Relaxed structures from a DFT study of Hf on Mo's site in MoS2 (R3m)

They can include metastable forms and reference structures, such as a clean host or a free molecule. Learned potentials proposed many of the starting structures, and made any amorphous part.

A periodic cell (HfMo15S32, charge -1, net moment 1 μB), relaxed in DD-RSH-CAM:
48
Lattice="6.3508 -3.6667 -6.1949 0 7.3333 -6.1949 6.3508 3.6667 6.1949" pbc="T T T"
S 6.353 -1.71 -7.767
S 1.688 6.362 -7.774
S 11.018 6.363 -7.775
S 4.763 0.952 -7.746
S 7.943 0.952 -7.745
S 3.199 3.651 -7.748
S 6.353 3.668 -7.747
S 9.507 3.651 -7.747
S 4.793 6.409 -7.744
S 7.912 6.409 -7.744
Mo 4.756 -0.858 -6.204
Mo 7.95 -0.858 -6.202
Mo 3.184 1.838 -6.203
Mo 6.353 1.85 -6.203
Mo 9.523 1.839 -6.202
Mo 1.624 4.543 -6.209
Mo 4.776 4.576 -6.207
Mo 7.932 4.577 -6.207
Mo 3.237 7.317 -6.206
Mo 9.471 7.318 -6.208
S 4.763 0.953 -4.658
S 7.943 0.954 -4.658
S 3.199 3.654 -4.663
S 6.354 3.673 -4.665
S 9.508 3.656 -4.663
S 4.793 6.407 -4.666
S 7.915 6.409 -4.667
S 6.352 -1.715 -4.643
S 1.687 6.363 -4.644
S 11.018 6.364 -4.643
S 3.172 1.837 -1.53
S 6.351 1.838 -1.537
S 9.531 1.837 -1.532
S 4.763 4.585 -1.538
S 7.941 4.585 -1.539
S 6.352 7.332 -1.538
Mo 6.353 -0.003 -0.01
Mo 4.76 2.75 -0.005
Mo 7.945 2.75 -0.006
Mo 6.353 5.498 -0.007
Mo 4.732 8.212 -0.015
Hf 6.352 10.987 -0.016
S 3.169 1.832 1.514
S 6.353 1.836 1.526
S 9.536 1.832 1.512
S 4.764 4.587 1.528
S 7.942 4.586 1.528
S 6.353 7.34 1.512

A periodic cell (HfMo15S32, charge -2), relaxed in DD-RSH-CAM:
48
Lattice="6.3508 -3.6667 -6.1949 0 7.3333 -6.1949 6.3508 3.6667 6.1949" pbc="T T T"
Hf 6.353 3.668 -12.371
S 6.352 -1.732 -7.757
S 1.674 6.368 -7.753
S 11.03 6.368 -7.752
S 4.763 0.938 -7.721
S 7.94 0.938 -7.721
S 3.195 3.656 -7.721
S 6.352 3.667 -7.72
S 9.508 3.656 -7.721
S 4.783 6.41 -7.715
S 7.921 6.41 -7.715
Mo 4.747 -0.873 -6.179
Mo 7.958 -0.873 -6.178
Mo 3.187 1.838 -6.179
Mo 6.352 1.842 -6.18
Mo 9.518 1.838 -6.179
Mo 1.622 4.544 -6.179
Mo 11.082 4.544 -6.178
Mo 4.774 4.576 -6.179
Mo 7.93 4.576 -6.179
Mo 3.223 7.327 -6.178
Mo 6.353 7.324 -6.177
Mo 9.482 7.327 -6.177
S 6.352 -1.728 -4.599
S 4.764 0.939 -4.636
S 7.94 0.939 -4.636
S 3.197 3.653 -4.636
S 6.352 3.665 -4.639
S 9.507 3.653 -4.635
S 1.678 6.364 -4.601
S 4.784 6.408 -4.639
S 7.92 6.408 -4.639
S 11.027 6.365 -4.601
S 3.177 1.834 -1.508
S 6.351 1.833 -1.513
S 9.526 1.834 -1.508
S 4.762 4.586 -1.514
S 7.94 4.586 -1.515
S 6.351 7.337 -1.508
Mo 4.766 2.751 0.018
Mo 7.939 2.752 0.018
Mo 6.352 5.499 0.018
S 3.174 1.832 1.54
S 9.53 1.833 1.54
S 6.352 7.339 1.539
S 6.352 1.832 1.551
S 4.762 4.586 1.552
S 7.942 4.586 1.551

A periodic cell (HfMo15S32), relaxed in DD-RSH-CAM:
48
Lattice="6.3508 -3.6667 -6.1949 0 7.3333 -6.1949 6.3508 3.6667 6.1949" pbc="T T T"
S 1.697 6.357 -7.757
S 11.013 6.358 -7.759
S 6.355 -1.697 -7.748
S 4.763 0.958 -7.738
S 7.946 0.959 -7.737
S 3.202 3.644 -7.741
S 9.506 3.645 -7.74
S 6.354 3.667 -7.742
S 4.8 6.408 -7.738
S 7.908 6.408 -7.737
Mo 4.763 -0.85 -6.194
Mo 7.947 -0.848 -6.192
Mo 3.183 1.835 -6.195
Mo 9.527 1.836 -6.194
Mo 6.355 1.853 -6.195
Mo 1.63 4.542 -6.204
Mo 11.08 4.543 -6.205
Mo 4.777 4.573 -6.203
Mo 7.932 4.574 -6.203
Mo 3.246 7.309 -6.199
Mo 9.464 7.31 -6.201
S 3.203 3.653 -4.659
S 6.354 3.677 -4.658
S 9.506 3.655 -4.659
S 4.8 6.406 -4.662
S 7.91 6.407 -4.663
S 6.354 -1.701 -4.644
S 4.764 0.963 -4.649
S 7.945 0.964 -4.648
S 1.695 6.36 -4.648
S 11.013 6.361 -4.647
S 3.169 1.836 -1.52
S 6.353 1.842 -1.528
S 9.538 1.837 -1.521
S 4.765 4.581 -1.529
S 7.942 4.582 -1.531
S 6.354 7.329 -1.531
Mo 6.354 0.002 -0.004
Mo 4.756 2.745 0.006
Mo 7.952 2.746 0.004
Mo 6.355 5.495 0
Hf 6.354 10.987 -0.009
S 3.167 1.832 1.522
S 6.355 1.838 1.533
S 9.541 1.833 1.52
S 4.766 4.587 1.537
S 7.943 4.587 1.536
S 6.354 7.34 1.516

A periodic cell (HfMo15S32, charge +2), relaxed in DD-RSH-CAM:
48
Lattice="6.3508 -3.6667 -6.1949 0 7.3333 -6.1949 6.3508 3.6667 6.1949" pbc="T T T"
S 6.352 -1.693 -7.728
S 4.753 0.951 -7.711
S 7.95 0.95 -7.711
S 3.226 3.634 -7.738
S 9.477 3.634 -7.739
S 6.35 3.671 -7.717
S 1.703 6.348 -7.735
S 4.804 6.407 -7.727
S 7.898 6.407 -7.729
S 11.003 6.35 -7.734
Mo 4.753 -0.861 -6.171
Mo 7.952 -0.862 -6.171
Mo 6.351 1.844 -6.175
Mo 1.705 4.522 -6.178
Mo 10.999 4.524 -6.181
Mo 4.771 4.584 -6.178
Mo 7.932 4.584 -6.18
Hf 0.005 7.325 -6.185
Mo 3.261 7.323 -6.182
Mo 6.353 7.32 -6.174
Mo 9.441 7.321 -6.184
S 6.352 -1.7 -4.625
S 4.752 0.958 -4.635
S 7.952 0.958 -4.637
S 3.225 3.636 -4.618
S 9.479 3.637 -4.621
S 6.352 3.674 -4.638
S 1.704 6.345 -4.627
S 10.999 6.345 -4.632
S 4.803 6.41 -4.625
S 7.901 6.409 -4.626
S 3.172 1.826 -1.517
S 6.352 1.841 -1.501
S 9.533 1.828 -1.517
S 4.771 4.583 -1.522
S 7.932 4.583 -1.52
S 6.354 7.362 -1.488
Mo 4.734 2.748 0.018
Mo 7.97 2.747 0.018
Mo 3.196 5.502 0.016
Mo 6.352 5.512 0.013
Mo 9.508 5.502 0.019
S 6.352 1.844 1.539
S 6.352 7.373 1.513
S 3.176 1.825 1.553
S 9.53 1.824 1.551
S 4.773 4.585 1.557
S 7.929 4.584 1.557

A periodic cell (HfMo15S32, charge +1, net moment 3 μB), relaxed in DD-RSH-CAM:
48
Lattice="6.3508 -3.6667 -6.1949 0 7.3333 -6.1949 6.3508 3.6667 6.1949" pbc="T T T"
S 6.354 -1.705 -7.765
S 1.697 6.363 -7.769
S 11.013 6.364 -7.77
S 4.758 0.96 -7.744
S 7.949 0.96 -7.744
S 3.209 3.645 -7.748
S 9.499 3.646 -7.748
S 6.354 3.667 -7.737
S 4.804 6.405 -7.75
S 7.904 6.405 -7.749
Mo 4.753 -0.829 -6.196
Mo 7.955 -0.829 -6.196
Mo 6.355 1.843 -6.195
Mo 1.659 4.532 -6.199
Mo 11.051 4.533 -6.2
Mo 4.778 4.582 -6.197
Mo 7.931 4.582 -6.197
Mo 3.261 7.298 -6.2
Mo 9.45 7.299 -6.201
S 6.355 3.668 -4.656
S 6.354 -1.709 -4.632
S 4.758 0.961 -4.646
S 7.951 0.962 -4.645
S 3.209 3.646 -4.645
S 9.501 3.647 -4.646
S 1.697 6.361 -4.632
S 4.804 6.405 -4.642
S 7.906 6.406 -4.644
S 11.011 6.361 -4.633
S 3.172 1.839 -1.521
S 6.354 1.836 -1.541
S 9.535 1.839 -1.522
S 4.771 4.579 -1.54
S 7.936 4.58 -1.539
S 6.354 7.339 -1.523
Hf 0.004 0.002 -0.007
Mo 6.354 0.003 0
Mo 4.77 2.749 -0.001
Mo 7.939 2.749 -0.001
Mo 3.185 5.502 -0.002
Mo 6.354 5.503 -0.003
Mo 9.524 5.502 -0.002
S 3.172 1.836 1.516
S 6.355 1.836 1.54
S 9.537 1.835 1.515
S 4.773 4.58 1.538
S 7.936 4.581 1.538
S 6.354 7.344 1.512
